With DFT-PBEsol, we obtain for Pb3Zn2S2Te3 in Imm2 a volume of 33.0 Å³ per atom.
Calculations on Ge<sub>2</sub>Bi<sub>2</sub>Te<sub>5</sub> in Cm ((100) in-plane biaxial strain of -0.8%) with DFT-r2SCAN yield a volume of 33.1 Å³ per atom.
Calculations on α-AlH<sub>3</sub> (under an applied pressure of 15 GPa) with DFT-r2SCAN yield a volume of 6.5 Å³ per atom. When AlH3 (Pnnm) at ambient pressure is measured, the volume is 9.52 Å³/atom (293 K, diffraction).
With r2SCAN+D3(BJ), we obtain for C<sub>4</sub>H<sub>4</sub>O<sub>2</sub> in P2<sub>1</sub> (under an applied pressure of 1 GPa) a volume of 9.1 Å³ per atom. Experimentally, C4H4O2 (P21) at ambient pressure has a volume of 10.63 Å³/atom (190 K, diffraction).
Calculations on NaLi<sub>3</sub>PtO<sub>4</sub> in Cm (Cm-type order, 58% pairs of dissimilar atoms) with r2SCAN+rVV10 yield a volume of 11.2 Å³ per atom.
With DFT-r2SCAN, we obtain for Hf<sub>3</sub>ZrRu<sub>4</sub> in Pmmm a volume of 17.0 Å³ per atom.
With DFT-r2SCAN, we obtain for Mg<sub>3</sub>Lu<sub>4</sub>Ga in P4/mmm a volume of 24.3 Å³ per atom.
Calculations on CaAsP<sub>2</sub> in P-1 with DFT-r2SCAN yield a volume of 21.6 Å³ per atom.
With DFT-HSE06, we obtain for SbCr2AlO6 in R3 a volume of 10.5 Å³ per atom.
Calculations on C<sub>24</sub>H<sub>15</sub>PF<sub>6</sub>O<sub>8</sub>S<sub>8</sub> in P-1 with DFT (LDA) yield a volume of 10.4 Å³ per atom.
With LAK, we obtain for Sc3BiO in Pm-3m a volume of 18.9 Å³ per atom.
Calculations on A15 Nb<sub>3</sub>Al (-1.5% uniaxial strain parallel to [001]) with DFT-HSE06 yield a volume of 17.2 Å³ per atom.